Calculated properties

Crystal	Symmetry	System	measured	Theory	Remark	Result
tetragonal PbSiGe6	I-4	-	-	r2SCAN meta-GGA	-	unit-cell parameter a 5.795 angstrom; c 11.59 angstrom; theoretical density 5.727 g/cm³; mean nearest-neighbour (NN) spacing 2.473 angstrom; shortest Ge nearest-neighbour distance 2.433 angstrom; first-shell Ge bond distance (max.) 2.673 angstrom
orthorhombic YAuZn	Pnma	-	-	HSE12s+SOC	-	computed band gap 0.0 eV
orthorhombic C14H9I	Pnma	at 1.5 GPa	-	HSE06+D3(BJ)	-	computed minimum direct band gap 3.313 eV
Cd2Hg3Se2TeS2	Pm	at 4.5 GPa	-	r2SCAN meta-GGA	-	first-shell Te bond distance (max.) 2.923 angstrom; relative volume variation -9.156 %
trigonal Hf2Pd3Si4	P-3m1	-	-	PET-OMat-S (machine-learned potential)	-	elastic modulus C11 143.2 GPa; elastic modulus C12 95.23 GPa; elastic modulus C13 107.7 GPa; elastic modulus C33 158.0 GPa; elastic modulus C44 -19.72 GPa
monoclinic C7H3IN4	P21	at 3 GPa	-	rVV10	-	average electron effective mass 3.46 m_e
orthorhombic GaAl5As6	Pmm2	-	-	DFT (PBEsol)	-	lowest q = 0 optical phonon frequency ν_opt (minus sign if imaginary) 60.96 cm^-1; orientationally averaged electronic relative permittivity ε_r,∞ 10.19; n_∞ (orientational average) 3.192
orthorhombic URh2Ge2	Fmmm	-	-	r2SCAN meta-GGA	-	volume per atom 18 A^3/atom
rhombohedral C3I3As3	R-3c	at 3 GPa	-	SOGGA	-	average electron effective mass 0.54 m_e
rhombohedral MnTiBr6	R-3	-	-	HSE06 hybrid DFT	-	net spin moment 0.6 μB/atom
trigonal SrCaAu2Ga2	P-3m1	-2% uniaxial strain along [0001]	-	r2SCAN meta-GGA	-	mean lateral strain ε_lat 0.501 %
trigonal GeSi3C3Sn	P3m1	-	-	PET-MAD-S 1.6 (machine-learned potential)	-	volume per atom 14 A^3/atom
triclinic C6H11NSe5	P1	-	-	r2SCAN+D3(BJ)	-	formation energy 0.0 eV per atom
tetragonal Au4MnTe4	I-42m	-	-	AM05	-	density of electronic states g(E) within roughly 0.2 eV on either side of the Fermi level 0.442 states/eV per atom; DOS spin polarization near E_F 27.06 %; highest spin moment of any atom 3.989 Bohr magnetons
bcc Sn	Im-3m	at 3 GPa	Sn (I41/amd) at ambient pressure: volume = 27.06 Å³/atom (298 K, diffraction)	SCAN	-	volume per atom 25 A^3/atom
tetragonal Y6Ga3O2	I4/mmm	-	-	HSE06 hybrid DFT	-	density of electronic states g(E) within roughly 0.4 eV on either side of the Fermi level 0.270 states/eV per atom; G_Hill 42.54 GPa; E_Hill 107.6 GPa; elastic modulus C11 136.5 GPa; elastic modulus C12 60.69 GPa; elastic modulus C13 39.32 GPa
trigonal PbGeTeO6	P312	-	-	DD-RSH-CAM	-	computed band gap 4.5 eV
tetragonal Sr4PBiS	I4mm	at 3 GPa	-	PBEsol+D3(BJ)	-	direction-averaged hole mass m_h (harmonic mean) 0.443 m_e
tetragonal NaTaF6	P42/mcm	+2.25% shear strain between [001] and [110]	-	HSE06 hybrid DFT	-	computed minimum direct band gap 8.485 eV; direction-averaged hole mass m_h (harmonic mean) 4.885 m_e; E_strained − E_unstrained -0.048 meV per atom; stress in shear -0.038 GPa
Zr6PdSe2	P-62m	-	-	PBEsol+DMFT	-	largest persistent d-electron local moment in the paramagnet 0.025 Bohr magnetons; largest instantaneous d-electron local moment 0.892 Bohr magnetons; quasiparticle mass renormalization 1.003
tetragonal CoRu8	I4/mmm	-	-	SevenNet-0 (machine-learned potential)	without LO-TO splitting	highest-frequency Γ mode without LO–TO splitting 207 cm^-1
monoclinic VH4	C2/c	on the lattice of SnH4	-	HSE06+D3(BJ)	-	highest spin moment of any atom 1.186 Bohr magnetons
trigonal Y2Pt4PbGa	P-3m1	-	-	HSE06 hybrid DFT	-	density of electronic states g(E) within roughly 0.2 eV on either side of the Fermi level 0.433 states/eV per atom
SnPbSi4CGe5	R3	+1.6% biaxial strain in the (0001) plane	-	PET-MAD-S 1.6 (machine-learned potential)	-	E_strained − E_unstrained 5.077 meV per atom; average in-plane stress (tensile positive) 2.311 GPa
tetragonal Nb3Se2	I4/mmm	+1% biaxial strain in the (001) plane	-	PBEsol+DMFT	-	largest persistent d-electron local moment in the paramagnet 0.061 Bohr magnetons; largest instantaneous d-electron local moment 1.722 Bohr magnetons; quasiparticle mass renormalization 1.098
nickelphosphide (Ni3P)	-	-	volume = 10.98 Å³/atom (diffraction)	r2SCAN meta-GGA	-	volume per atom 11 A^3/atom
monoclinic C2H5O3Re	P21/c	at 6 GPa	C2H5O3Re (P21/c) at ambient pressure: volume = 11.16 Å³/atom (150 K, diffraction)	rVV10	-	volume per atom 9 A^3/atom
cubic HfFe4Pd	F-43m	-	-	HSE06 hybrid DFT	-	volume per atom 14 A^3/atom
trigonal Ti2Ru	P-3m1	-	-	r2SCAN meta-GGA	-	volume per atom 15 A^3/atom
trigonal CdGeIn2O5	P3m1	-	-	r2SCAN+rVV10	-	computed band gap 0.4 eV
cubic FeNbF6	Fm-3m	at 4.5 GPa	FeNbF6 (R-3) at ambient pressure: volume = 14.85 Å³/atom (diffraction)	DFT (PBEsol)	-	volume per atom 15 A^3/atom
orthorhombic LiAg2Cl3	Cmmm	-	-	HSE06 hybrid DFT	-	computed band gap 2.6 eV